Calculated properties

In the lab, unstrained NiMoO4 (C2/m) shows an ordered moment of 1.62 μB (for Ni, 1.5 K, neutron powder diffraction).
Task: estimate the v2-sregTM result for alpha-nickel(II) molybdate (+2.4% (100) biaxial strain, out-of-plane dimension fixed).
Answer: maximum local spin moment 1.639 μ_B

Task: estimate the rVV10 result for β-O in R-3m.
Answer: maximum local spin moment 0.646 μ_B and E − E(C2/m) 4.48 meV atom⁻¹

Q: What does optB86b-vdW+U give for monoclinic C16H24Br4CuN2 in C2 (same cell size and shape as C16H24Cl4CuN2)?
A: The maximum local spin moment is 0.453 μ_B.

Task: estimate the GGA-PBEsol result for orthorhombic TaMnRhPt in Pmmm (two-up, one-down spin sequence).
Answer: maximum local spin moment 2.262 μ_B, density of states N(E) averaged over approximately E_F ± 0.4 eV 0.712 states/eV per atom and degree of spin polarisation around E_F -5.87 %

Task: estimate the LDA result for cubic BaCaRuInO6 in F-43m (remark: not the ground state).
Answer: maximum local spin moment 1.528 μ_B

Q: What does mTASK give for double perovskite Sr2CrNbO6 (magnetic ordering: ferromagnetic)?
A: The maximum local spin moment is 3.004 μ_B.

Q: What does HSE give for Cu2MnI4 in Fmm2?
A: The maximum local spin moment is 4.505 μ_B.

Task: estimate the SCAN+rVV10 result for monoclinic Cs4NiO4 in C2/m.
Answer: maximum local spin moment 0.951 μ_B

Q: What does PBEsol+SOC give for quadruple perovskite SrCu3Sn4O12?
A: The maximum local spin moment is 0.581 μ_B and the magnitude of the largest atomic orbital magnetic moment is 0.057 μ_B.

Task: estimate the MGGAC result for SrMnCl4 in P2/m (on the lattice of CaMnCl4).
Answer: maximum local spin moment 4.584 μ_B

Task: estimate the HSE result for Y2NiO4 in I4/mmm.
Answer: maximum local spin moment 1.630 μ_B

Task: estimate the r²SCAN result for tetragonal MnCdGe2As4 in I-4.
Answer: maximum local spin moment 4.272 μ_B

Task: estimate the HSE12 result for rutile VO2 in P42/mnm (-1.5% uniaxial strain along [110]).
Answer: maximum local spin moment 0.888 μ_B

Q: What does r²SCAN give for orthorhombic MnPt3O6 in Cmmm (remark: not the ground state)?
A: The maximum local spin moment is 4.397 μ_B.

Q: What does HSE06+D3(BJ) give for trigonal VPt2S2Se4 in P3m1 (alternating spin-up and spin-down (0001) planes)?
A: The maximum local spin moment is 1.436 μ_B.

Task: estimate the r²SCAN result for cubic PuAl3 in Pm-3m (biaxial ε_∥ = +3%, (001) plane) (remark: doubtful: the result may have an error that comes from the set-up or the analysis).
Answer: maximum local spin moment 4.927 μ_B

When unstrained Mn3WO6 (Ni3TeO6-type, R3) is measured, the ordered moment is 4.4 μB (for Mn, 5 K, neutron powder diffraction).
Q: What does Hartree-Fock give for rhombohedral Mn3WO6 in R-3 (uniaxially strained by -1% along [11-20]) (remark: not the ground state)?
A: The maximum local spin moment is 4.729 μ_B.

Task: estimate the HSE03 result for NpBr3 in P63/m (+2.4% biaxial strain in the (0001) plane, other dimensions held).
Answer: maximum local spin moment 3.972 μ_B, E_strained − E_unstrained 5.519 meV atom⁻¹ and mean in-plane normal stress in the tension-positive convention 1.194 GPa

Task: estimate the GGA-PBEsol result for tetragonal Ba3Tb2O5Cl2 in I4/mmm (biaxial ε_∥ = -1.2%, (110) plane).
Answer: maximum local spin moment 5.755 μ_B, E_strained − E_unstrained 2.641 meV atom⁻¹ and mean in-plane normal stress in the tension-positive convention -1.811 GPa

Q: What does GGA-PBEsol give for Ba2FeNbO6 in Fm-3m (remark: not the ground state)?
A: The maximum local spin moment is 3.901 μ_B.

Task: estimate the PBEsol+SOC result for MgVI4 in C2/m (spins parallel).
Answer: maximum local spin moment 2.637 μ_B and magnitude of the largest atomic orbital magnetic moment 0.025 μ_B

Task: estimate the HSE03 result for tetragonal NpSbTe in P4/nmm.
Answer: maximum local spin moment 3.853 μ_B

Q: What does HSEsol give for PdPtMnTe6 in P312?
A: The maximum local spin moment is 3.790 μ_B.

Task: estimate the HSE result for orthorhombic AgFe2SbTe4 in Aem2 (remark: not the ground state).
Answer: maximum local spin moment 3.590 μ_B

When NiWO4 (P2/c) is measured, the ordered moment is 2.25 μB (for Ni, by neutron diffraction, on a single crystal).
Q: What does GGA-PBEsol give for wolframite nickel tungsten oxide?
A: The maximum local spin moment is 1.506 μ_B and the median photon energy hν for optical transitions is 3.674 eV.

Measurements on unstrained Fe (fcc, Fm-3m) find an ordered moment of 0.7 μB (for Fe, metastable fcc phase).
Task: estimate the GGA-PBEsol result for cubic elemental iron in Fm-3m (uniaxially strained by +1.5% along [111]) (remark: doubtful).
Answer: maximum local spin moment 0.439 μ_B and E_strained − E_unstrained 3.899 meV atom⁻¹

Q: What does GGA-PBEsol give for cubic MoCo in Pm-3m (remark: not the ground state)?
A: The maximum local spin moment is 1.405 μ_B.

Experimentally, LiCrTe2 (P-3m1) has an ordered moment of 3.09 μB (for Cr, 1.8 K, neutron powder diffraction).
Task: estimate the TPSS result for trigonal LiCrTe2 in P-3m1.
Answer: maximum local spin moment 3.109 μ_B

Task: estimate the GGA-PBEsol result for monoclinic SrV2MoO8 in C2/m (biaxial ε_∥ = -2.25%, (010) plane).
Answer: maximum local spin moment 0.905 μ_B, E_strained − E_unstrained 5.079 meV atom⁻¹ and mean in-plane normal stress in the tension-positive convention -2.301 GPa

Q: What does r2SCAN+SOC give for rhombohedral BaSc2FeO6 in R-3?
A: The maximum local spin moment is 1.850 μ_B and the magnitude of the largest atomic orbital magnetic moment is 0.005 μ_B.

Q: What does PBEsol+U give for orthorhombic MnBAsO in Pmc21 (under 12 GPa)?
A: The maximum local spin moment is 3.907 μ_B.

Task: estimate the r²SCAN result for tetragonal K2BaIrO4 in I-4m2 (+2% (001) biaxial strain, out-of-plane dimension fixed).
Answer: maximum local spin moment 1.676 μ_B, E_strained − E_unstrained 7.752 meV atom⁻¹ and mean in-plane normal stress in the tension-positive convention 3.639 GPa